formula, symmetry, expt., method, remark, calculated electronic band gap [eV]
rhombohedral SiTe, R3m, "SiTe (amorphous): optical gap = 1.24 eV (mobility edge to mobility edge transition, pump-probe reflectivity)", HSE06 hybrid DFT, -, 0.16
triclinic NiV9O15, P-1, -, r²SCAN+rVV10, -, 0.00
In4AsP3, Amm2, -, r2SCAN meta-GGA, -, 0.74
monoclinic BiS2, C2/m, "optical gap = 1.1 eV (at an unstated temperature, by UV-Vis-NIR spectroscopy)", r²SCAN+D4, -, 1.35
Ba2DyBiO6, C2/m, -, HSE06 hybrid DFT, 4f levels left out, 3.67
arsenopyrite-type RuSbTe, -, "band gap = 0.5 eV (thermal gap, from data above 500 K, resistivity vs temperature)", HSE06 hybrid DFT, -, 1.09
triclinic K4ZrO4, P-1, -, HSE06 hybrid DFT, -, 4.49
triclinic Pr17Dy6InO36, P1, -, GW (G₀W₀@r²SCAN), 4f levels left out, 5.42